Calculated properties

Nb3Bi3TeO14 [R3] by HSE06 => theoretical minimum direct band gap 2.85 eV
CrB4O6N [F-43m] by r²SCANh => theoretical minimum direct band gap 4.37 eV, crystal density 3.64 g/cm3, energy above the convex hull of competing phases -11 meV atom⁻¹
Zr6CCl12 [R-3] by HSE06 => theoretical minimum direct band gap 1.05 eV
Nb5Ti3Al3Li4O25 [Cm] by HSE06 => theoretical minimum direct band gap 3.22 eV
PtSi2O5 [Pnma] by HSE06 => theoretical minimum direct band gap 3.97 eV, crystal density 4.19 g/cm3, energy above the convex hull of competing phases 141 meV atom⁻¹
InAgS2 [R-3m] by HSE06 => theoretical minimum direct band gap 0.91 eV; vs observed: InAgS2 (I-42d): band gap 1.87 eV (300 K)
half-Heusler NiTiSi by HSE06 => theoretical minimum direct band gap 1.81 eV
AlGa3P4 [I-42m] by HSE06 => theoretical minimum direct band gap 2.30 eV
HfO2 [P4_2/nmc] by HSE06 => theoretical minimum direct band gap 6.42 eV, crystal density 10.54 g/cm3, energy above the convex hull of competing phases 50 meV atom⁻¹; vs observed: HfO2 (monoclinic, P21/c): smallest direct gap 5.61 eV (powder, 300 K, diffuse reflectance); HfO2 (tetragonal, P42/nmc): density 10.01 g/cm³ (theoretical density)
K7Pd6Se12I [R3m] by HSE06 => theoretical minimum direct band gap 1.40 eV, crystal density 4.47 g/cm3, energy above the convex hull of competing phases 56 meV atom⁻¹
Ge2AsP [R3m] by HSE06 => theoretical minimum direct band gap 1.82 eV, crystal density 4.11 g/cm3, energy above the convex hull of competing phases 26 meV atom⁻¹
Ba2InPaS6 [P21/c] by HSE06 => theoretical minimum direct band gap 2.69 eV